Computed values

Formula  Space group  System  Method  Remark  Result  expt.
tetragonal TiCuCoAl  P4mm  -  PBEsol  -  DOS within ~0.2 eV of E$_F$ 0.711 states/eV per atom; average electron speed at the Fermi level 2.971 10⁵ m/s; isotropic shear modulus μ (Hill approximation) 71.38 GPa; Hill-averaged Young's modulus 186.6 GPa; C$_{11}$ 227.1 GPa; C$_{12}$ 115.6 GPa  -
fcc Ca  Fm-3m  +3% shear strain between [001] and [110]  PBEsol  -  DOS within ~0.2 eV of E$_F$ 1.226 states/eV per atom; orientationally averaged unscreened plasma frequency 3.982 eV; bulk resistivity × MFP, directional mean 12.73 10⁻¹⁶ Ω m²; strain energy 1.612 meV atom⁻¹; shear stress 0.449 GPa  -
La3YN  Pm-3m  -  LDA+SOC  -  DOS within ~0.2 eV of E$_F$ 1.037 states/eV per atom  -
B2 PdCu  -  [110] axis strained by +2%, remaining dimensions unchanged  r2SCAN  doubtful  DOS within ~0.2 eV of E$_F$ 0.576 states/eV per atom  -
tetragonal NbGa$_3$  I4/mmm  with the lattice vectors of NbAl$_3$  r2SCAN  -  DOS within ~0.2 eV of E$_F$ 0.134 states/eV per atom  -
orthorhombic WGeSi  Fdd2  with the lattice vectors of TiGeSi  SCAN  -  DOS within ~0.2 eV of E$_F$ 0.290 states/eV per atom  -
trigonal Hf$_2$VCN$_2$  P3m1  -  PBEsol  -  DOS within ~0.2 eV of E$_F$ 0.388 states/eV per atom; isotropic shear modulus μ (Hill approximation) 178.4 GPa; Hill-averaged Young's modulus 438.2 GPa; C$_{11}$ 490.1 GPa; C$_{12}$ 130.0 GPa; C$_{13}$ 176.6 GPa  -
B2 ScCu  Pm$\bar{3}$m  -  LDA  -  DOS within ~0.2 eV of E$_F$ 0.665 states/eV per atom; average electron speed at the Fermi level 4.838 10⁵ m/s  -
L12 Ni3Ge  Pm-3m  at 12 GPa  PBE  doubtful  DOS within ~0.2 eV of E$_F$ 0.471 states/eV per atom  -
tetragonal TiTaAl$_2$  I4/mmm  -  PBE  -  DOS within ~0.2 eV of E$_F$ 0.621 states/eV per atom; average electron speed at the Fermi level 4.329 10⁵ m/s  -
zinc-blende Sn$_{0.5}$Ge$_{0.5}$  -  (001)-plane biaxial strain: +1.5%  PBEsol  -  DOS within ~0.2 eV of E$_F$ 0.056 states/eV per atom; isotropic shear modulus μ (Hill approximation) 30.07 GPa; Hill-averaged Young's modulus 74.95 GPa; strain energy 2.958 meV atom⁻¹; average in-plane stress (σ$_{xx}$ + σ$_{yy}$)/2 (tensile > 0) 1.085 GPa; polycrystalline Poisson's ratio ν (Hill average) 0.246  -
β-cobalt aluminide  -  (111)-plane biaxial strain: +2.25%  r2SCAN  -  DOS within ~0.2 eV of E$_F$ 0.384 states/eV per atom; average electron speed at the Fermi level 3.064 10⁵ m/s; orientationally averaged unscreened plasma frequency 3.683 eV; unscreened plasma energy in the basal plane 3.685 eV; ħω_p,c 3.680 eV; bulk resistivity × MFP, directional mean 20.16 10⁻¹⁶ Ω m²  -
tetragonal SrPd$_2$Si$_2$  I4/mmm  with the lattice vectors of SrAg$_2$Si$_2$  PBEsol  -  DOS within ~0.2 eV of E$_F$ 0.540 states/eV per atom  -
fcc titanium  -  -  PBE  -  DOS within ~0.2 eV of E$_F$ 1.728 states/eV per atom; average electron speed at the Fermi level 3.375 10⁵ m/s; orientationally averaged unscreened plasma frequency 5.758 eV; bulk resistivity × MFP, directional mean 5.490 10⁻¹⁶ Ω m²  Ti (P63/mmc): plasma energy 2.52 eV (Drude fit by eye to infrared optical constants)
rhombohedral AgInS$_2$ (silver indium sulfide)  R$\bar{3}$m  -  LDA  -  DOS within ~0.2 eV of E$_F$ 0.226 states/eV per atom; average electron speed at the Fermi level 3.801 10⁵ m/s  -
fluorite-type germanium dioxide  -  -  PBE  doubtful  DOS within ~0.2 eV of E$_F$ 0.040 states/eV per atom  -
hexagonal PdS (palladium sulfide)  P6$_3$/mmc  with the lattice vectors of NiS  PBEsol  -  DOS within ~0.2 eV of E$_F$ 0.361 states/eV per atom; average electron speed at the Fermi level 4.707 10⁵ m/s; orientationally averaged unscreened plasma frequency 5.097 eV; unscreened plasma energy in the basal plane 4.125 eV; ħω_p,c 6.626 eV; bulk resistivity × MFP, directional mean 12.63 10⁻¹⁶ Ω m²  -
tetragonal MoIrCo$_2$  P4/mmm  with the lattice vectors of TaIrCo$_2$  r2SCAN  -  DOS within ~0.2 eV of E$_F$ 0.726 states/eV per atom; average electron speed at the Fermi level 3.175 10⁵ m/s; spin polarization near E$_F$ 25.34 %; maximum site-projected spin moment 0.958 μ_B  -
L12 Pt3Sn  Pm-3m  -  SCAN  -  DOS within ~0.2 eV of E$_F$ 0.294 states/eV per atom; average electron speed at the Fermi level 3.370 10⁵ m/s  -
3C-silver  -  (001)-plane biaxial strain: -1.5%  PBEsol  -  DOS within ~0.2 eV of E$_F$ 0.260 states/eV per atom; average electron speed at the Fermi level 14.23 10⁵ m/s; orientationally averaged unscreened plasma frequency 9.232 eV; unscreened plasma energy in the basal plane 9.229 eV; ħω_p,c 9.238 eV; bulk resistivity × MFP, directional mean 8.338 10⁻¹⁶ Ω m²  unstrained Ag (Fm-3m): plasma energy 9 eV (approximate, Drude plasma energy), plasma energy 9.17 eV (Drude fit to measured dielectric function), plasma energy 9.1 eV (300 K, infrared Drude fit)
rhombohedral NaRhO$_2$  R$\bar{3}$m  -  PW91  -  DOS within ~0.2 eV of E$_F$ 0.197 states/eV per atom; average electron speed at the Fermi level 1.521 10⁵ m/s  -
LaIn3  Pm-3m  +4.5% uniaxial strain along [110], other dimensions held  revPBE  -  DOS within ~0.2 eV of E$_F$ 0.526 states/eV per atom; average electron speed at the Fermi level 5.710 10⁵ m/s  -
β-lithium aluminide  Fd$\bar{3}$m  pressurized to 10 GPa  revPBE  -  DOS within ~0.2 eV of E$_F$ 0.154 states/eV per atom; average electron speed at the Fermi level 5.239 10⁵ m/s  -
AlB2-type HfB2  P6/mmm  -  PW91  -  DOS within ~0.2 eV of E$_F$ 0.102 states/eV per atom  -